[LDA] InSc₃YN₅ [Cm]: hole effective mass (harmonic mean over directions) = 0.617 m₀
[LDA] CrNaSe₂ [R-3m], +1.5% uniaxial strain along [1-100], other dimensions held: largest local magnetic moment (spin contribution) = 3.335 μB [observed: unstrained CrNaSe2 (R-3m): ordered moment 2.3 μB (for Cr, neutron diffraction)]
[LDA] InAlZnO4 [R3m], -1% biaxial strain in the (0001) plane: conduction-band effective mass = 0.25 m₀
[GLLB-SC] ZnPbSe₂, ultrathin sheet, +3% biaxial strain in its plane: theoretical band gap = 1.13 eV
[MS2] Bi₂Te₃ [R-3m], +0.75% biaxial strain in the (0001) plane (remark: doubtful: the gap is so narrow that the bands may be inverted): conduction-band effective mass = 0.08 m₀ [observed: unstrained Bi2Te3 (tetradymite, R-3m): electron mass 0.58 m_e (density-of-states)]
[PBE] Mn₂CsP₂ [I4/mmm], -1.5% biaxial strain in the (110) plane: atomic volume = 21.0 Å³ per atom [observed: unstrained Mn2CsP2 (I4/mmm): volume 23.87 Å³/atom (diffraction)]
[rigid-ion Morse (force field)] MnZn5O6 [P3m1]: atomic volume = 12.0 Å³ per atom
[PBE] PbSiGe₂ [P3m1]: heat of formation = 0.25 eV per atom
[PBEsol] bcc Sc: ρ = 3.129 g cm⁻³, average nearest-neighbor distance = 3.141 Å, unit-cell parameter a = 3.627 Å, average of the 8 shortest interatomic distances from the Sc site = 3.141 Å [observed: a = 3.752 Å (β, bcc, 1623 K); Sc (hex, P63/mmc): density 2.99 g/cm³]
[rev-vdW-DF2] WCl₆ [Im-3m]: heat of formation = -0.97 eV per atom [observed: WCl6 (R-3): formation enthalpy -594.13 kJ/mol]
[HSE06] CoCl₂ [P-3m1]: theoretical band gap = 4.00 eV [observed: CoCl2 (R-3m): optical gap 3.35 eV (single crystal, charge-transfer absorption edge)]
[revTPSS] NiCsP₃O₉ [R3] (remark: doubtful: it includes the strain energy of another functional's geometry): heat of formation = -1.99 eV per atom
[PET-OMat-S (machine-learned potential)] AlMn₂CrN [P4/mmm]: G_VRH = 89.68 GPa, Hill-averaged Young's modulus = 229.3 GPa, C11 = 317.2 GPa, C12 = 90.20 GPa, C13 = 103.5 GPa, C33 = 322.3 GPa
[PBEsol] CsCl-type HgLa, +3% biaxial strain in the (001) plane, other dimensions held: density of states N(E) averaged over approximately EF ± 0.2 eV = 1.455 states/eV per atom, mean Fermi velocity ⟨vF⟩ = 3.113 10⁵ m/s, strain energy = 18.18 meV per atom, avg. in-plane stress (+ = tension) = 3.235 GPa
[SevenNet-l3i5 (machine-learned potential)] NiFe₅O₈ [F-43m] (remark: without LO-TO splitting): ω_max(Γ) = 608 cm-1
[r2SCAN] KFe2O3 [C2/m]: largest local magnetic moment (spin contribution) = 4.100 μB
[PBE] FeAu₂ScO₄ [C2/m] (remark: doubtful: the gap is so narrow that the bands may be crossed or inverted): theoretical band gap = 0.12 eV
[PBE] Nb₂VGeSi₅ [I4mm], at 9 GPa: unit-cell parameter a = 3.201 Å, lattice constant c = 24.23 Å, ρ = 6.019 g cm⁻³, average nearest-neighbor distance = 2.600 Å, shortest Si–neighbor distance in the first coordination shell = 2.546 Å, maximum first-shell Si–neighbour separation r_max = 2.807 Å
[PET-OMat-S (machine-learned potential)] ordered TaW₁.₅Mo₀.₅N₃ [P3m1], +1% biaxial strain in the (11-20) plane: atomic volume = 12.4 Å³ per atom
[PBEsol] PdNiSi2 [Pmn21], +2.4% uniaxial strain along [010]: theoretical band gap = 0.00 eV
[r2SCAN] TiLi₄CO₆ [C2]: theoretical direct gap Eg,dir = 4.686 eV
[PBEsol] Sn₄Cu₃Au [P-6m2], +5.4% shear strain between [1-100] and [0001]: average nearest-neighbor distance = 2.580 Å, shortest Au–neighbor distance in the first coordination shell = 2.649 Å, maximum first-shell Au–neighbour separation r_max = 2.882 Å
[LDA] In2TeP [Imma], at 2 GPa: density of states N(E) averaged over approximately EF ± 0.2 eV = 0.192 states/eV per atom
[HSE06@PBE] Ga4Se3S [P3m1], -4.5% biaxial strain in the (0001) plane: theoretical direct gap Eg,dir = 2.942 eV
[PBEsol] CrVO4-type PVO₄, -3.6% uniaxial strain along [100] (remark: not the ground state): largest local magnetic moment (spin contribution) = 1.504 μB [observed: PVO4 (Cmcm): ordered moment 0.8 μB (for V, at 2 K, by neutron diffraction, on a powder)]
[PET-OMAD-S+D3(BJ) (machine-learned potential)] beta-InSe, -1.5% biaxial strain in the (0001) plane: lowest zone-center optical phonon frequency (negative if imaginary) = 13.25 cm-1
[GW (G0W0 from PBE)] AlBN₂ [P-6m2]: theoretical band gap = 4.21 eV
[PBE] Ni₅PtFeMn [Immm]: heat of formation = -0.15 eV per atom
[HSE06] Ag₂As₂SnS₆ [P-3]: theoretical band gap = 0.70 eV
[PBE0] Al₃PAs₂ [P3m1]: theoretical band gap = 2.75 eV
[PET-OMAD-S (machine-learned potential)] Si4GeSn3 [Cmm2], +0.8% biaxial strain in the (001) plane: strain energy = 0.947 meV per atom, avg. in-plane stress (+ = tension) = 0.711 GPa
[LDA] B2NP [R3m], -2% biaxial strain in the (0001) plane: lowest zone-center optical phonon frequency (negative if imaginary) = 291.9 cm-1